DFT results

Task: estimate the HSE06 hybrid DFT result for LaVO4 [P21/c].
Answer: calculated band-gap energy 5.2 eV
As measured, it has a band gap of 3.5 eV (monoclinic monazite, powder).

Q: What does HSE06 hybrid DFT give for CuMg$_{2}$GaSe$_{4}$ [I$\bar{4}$2m]?
A: The calculated band-gap energy is 2.2 eV.

Q: What does r2SCAN+rVV10 give for MgHf$_{3}$N$_{4}$ [I4/mmm]?
A: The calculated band-gap energy is 0.0 eV.

Q: What does r2SCAN meta-GGA give for Ti$_{15}$ReN$_{8}$ [Imm2]?
A: The calculated band-gap energy is 0.0 eV.

Q: What does r2SCAN meta-GGA give for MgNi3B2 [P6422]?
A: The calculated band-gap energy is 0.0 eV.

Q: What does HSE06 hybrid DFT give for CdAlBiTe [Pmn2$_{1}$]?
A: The calculated band-gap energy is 0.7 eV.

Q: What does HSE06 hybrid DFT give for Pb$_{2}$Tb$_{2}$O$_{7}$ [Fd$\bar{3}$m] (remark: 4f levels left out)?
A: The calculated band-gap energy is 2.3 eV.

Q: What does HSE06 hybrid DFT give for Al$_{2}$SnO$_{4}$ [Ama2]?
A: The calculated band-gap energy is 4.7 eV.

Q: What does r2SCAN+rVV10 give for ordered In$_{2}$Se$_{2.5}$S$_{0.5}$ [C2/m]?
A: The calculated band-gap energy is 0.0 eV.

Task: estimate the r2SCAN0 result for Hf$_{7}$MoO$_{16}$ [P1].
Answer: calculated band-gap energy 4.3 eV

Task: estimate the HSE06 hybrid DFT result for SnSO$_{4}$ [Pnma].
Answer: calculated band-gap energy 5.3 eV

Task: estimate the r2SCAN meta-GGA result for Ti$_{8}$CN$_{4}$ [P$\bar{4}$m2].
Answer: calculated band-gap energy 0.0 eV

Task: estimate the HSE06 hybrid DFT result for Zn2Ta2O7 [C2/m].
Answer: calculated band-gap energy 5.1 eV

Task: estimate the DD-r2SCANH with spin-orbit coupling result for SrGeSe$_{2}$ [P2$_{1}$/c].
Answer: calculated band-gap energy 2.3 eV

Q: What does HSE06 hybrid DFT give for Sr$_{23}$Hf$_{4}$SnO$_{32}$ [Cmmm]?
A: The calculated band-gap energy is 3.5 eV.

Q: What does r2SCAN meta-GGA give for Ca$_{2}$LuSbO$_{6}$ [R$\bar{3}$]?
A: The calculated band-gap energy is 4.4 eV.